DFT results

trigonal Ge6SiC (P3m1) by HSE06 -> mean atomic volume 19.8 Å³ per atom
trigonal Sc2Ti3N4 (P-3m1), lattice fixed to that of Sc2Hf3N4 by BEEF-vdW (remark: doubtful) -> DOS near E_F (about ±0.2 eV) 0.541 states/eV per atom
tetragonal CaCuTeF (P4/nmm), under biaxial strain of +0.75% in the (001) plane by PBEsol+SOC -> E_strain 0.599 meV atom⁻¹, mean in-plane stress (negative in compression) 0.696 GPa
rhombohedral SrAgCu2 (R-3m) by r2SCAN -> mean atomic volume 21.7 Å³ per atom
monoclinic Cu2InAlO4 (C2/m) by PBEsol -> B_0 153 GPa
LiSbTe2 (R-3m) by PBEsol -> calculated band gap E_g 0.67 eV
Rb2GeClBr3 (Immm) by PBEsol -> hole effective mass (harmonic mean over directions) 0.148 m₀, Voigt–Reuss–Hill shear modulus 8.44 GPa, Young's modulus (Voigt–Reuss–Hill average) 22.08 GPa, VRH Poisson's ratio 0.308, v_L (polycrystal) 2.899 km/s
LaInCN2O2 (P3m1), on the lattice of LaYCN2O2 by r2SCAN -> static dielectric constant 24.6
monoclinic LuTaO4 (C2/m) by SOGGA11 (remark: doubtful) -> hole effective mass (harmonic mean over directions) 4.284 m₀
orthorhombic ScNiCu (Cmcm) by HSE06 (remark: doubtful: it includes the strain energy of another functional's geometry) -> heat of formation -0.36 eV per atom
tetragonal Ga4SbAsBi2 (I-4) by r2SCAN -> heat of formation -0.16 eV per atom
rhombohedral AgGaTe2 (R3m) by PBEsol -> mean atomic volume 30.4 Å³ per atom [lab value: AgGaTe2 (I-42d): volume 29.51 Å³/atom (diffraction)]